Formula  Space group  System  Theory  Formation enthalpy [eV/atom]  experiment
GdNaS$_4$Si  Pnma  -  r2SCAN meta-GGA  -1.5  -
F$_6$GeH$_2$Si  R3m  -  rev-vdW-DF2  -2.1  -
Ni3Zn2B  Immm  -  r2SCAN meta-GGA  -0.2  -
CaLaNiO$_4$  I4mm  -  r2SCAN+U  -2.7  -
Co$_{15}$Lu$_2$Zn$_2$  R$\bar{3}$m  -  r2SCAN meta-GGA  -0.1  -
AgBrCl4  Pccm  -  DFT (PBE)  -0.2  -
Pd4Ga  I4/m  -  DFT (PBE)  -0.4  -
FeS$_6$V$_2$  P$\bar{3}$1m  spin-paired calculation  r2SCAN meta-GGA  -0.7  -
Li2CdSb  Fm-3m  -  r2SCAN meta-GGA  -0.4  -
N$_6$Sc$_2$Zr$_3$  C2/m  -  r2SCAN meta-GGA  -1.9  -
FeIrRu  Amm2  -  r2SCAN meta-GGA  0.0  -
Ni2Pd5Pt5Si6  Amm2  -  DFT (PBE)  -0.7  -
GaO$_8$S$_2$Tl  P321  -  r2SCAN meta-GGA  -1.5  -
B$_4$TiY  P6/mmm  -  r2SCAN meta-GGA  -0.8  -
AsMnZn  P4/nmm  -  r2SCAN meta-GGA  -0.2  -
Hf$_5$Lu$_2$O$_{13}$  C2  -  HSE06 hybrid DFT  -3.6  -
F$_6$NaNi$_2$  P6$_3$/mcm  -  r2SCAN+rVV10  -2.3  -
F$_{10}$FeMn$_2$Ni$_2$  P4$_2$/mnm  -  r2SCAN+U  -2.6  -
tin monoxide  I4$_1$/a  -  DFT (PBE)  -1.3  SnO (P4/nmm): formation enthalpy -68.4 kcal/mol (single crystal, 298 K)
N$_2$TeTh$_2$  I4/mmm  -  optB86b-vdW  -1.9  -
Ba$_3$FScSe$_4$  I4/mcm  -  r2SCAN meta-GGA  -2.4  -
germanium diiodide  P6$_3$mc  -  r2SCAN+D4  -0.3  GeI2 (P-3m1): formation enthalpy -77.83 kJ/mol, or -0.2689 eV/atom (powder, 298 K, solution calorimetry)
LaNiO$_4$Sr  I4mm  -  DFT (PBE)  -2.3  -
CoH$_6$Na$_3$  P2$_1$/c  -  DFT (PBE)  -0.2  -